Computed values

When Hf3CN2 [P6322] is calculated with DFT-PBEsol, the V/N is 11.6 Å³ per atom.
When tetragonal Zn₄TeSe₂S [P4̄2m, tetragonal] is calculated with Stillinger-Weber (force field), the V/N is 23.6 Å³ per atom.
When trigonal Al₄In₄ScY₃N₁₂ [P3m1, trigonal] is calculated with DFT (r2SCAN), the V/N is 11.6 Å³ per atom.
We ran DFT-PBE on wurtzite aluminum antimonide and found that its V/N is 30.2 Å³ per atom. When AlSb (F-43m) is measured, the volume is 28.86 Å³/atom (diffraction).
We ran WC on ZrCo6Si2Ge4 [P-6m2] and found that its V/N is 12.5 Å³ per atom.
We ran SevenNet-l3i5 (machine-learned potential) on GeO2 [P6422] and found that its V/N is 16.8 Å³ per atom. Measurements on GeO2 (P42/mnm) find a volume of 9.20 Å³/atom (diffraction).
We ran DFT-PBE on pyrite-type platinum diantimonide and found that its V/N is 23.4 Å³ per atom. Measurements on it find a volume of 22.28 Å³/atom (diffraction).
We ran DFT (r2SCAN) on monoclinic SnSi₁₁ [C2, monoclinic] and found that its V/N is 21.1 Å³ per atom.
We ran PW91 on NaH [Fm-3m] and found that its V/N is 14.3 Å³ per atom. When NaH (Fm-3m) is measured, the volume is 14.53 Å³/atom (diffraction).
We ran DFT-PBEsol on MgZnTe2 [R3m] and found that its V/N is 30.6 Å³ per atom.
When K2NiF4-type barium orthostannate is calculated with vdW-DF-cx, the V/N is 16.7 Å³ per atom. Experimentally, it has a volume of 16.17 Å³/atom (diffraction).
We ran PBE+D3(BJ) on monoclinic W₂Nb₂SSe₇ [Pm, monoclinic] and found that its V/N is 20.2 Å³ per atom.